Crystal; Space group; System; Theory; Computed min. direct gap [eV]; lab value
Pt1 Sn1 Te4; -; atomically thin sheet, in-plane strain: +1.2%, biaxial; HSE03; 0.792; -
Ca1 Mo1 O6 Sr2; Fm-3m; at 4.5 gigapascals; vdW-DF-cx; 2.066; Ca1 Mo1 O6 Sr2 (P21/c) at ambient pressure: optical gap 2.7 eV (at room temperature, from the onset of optical absorption)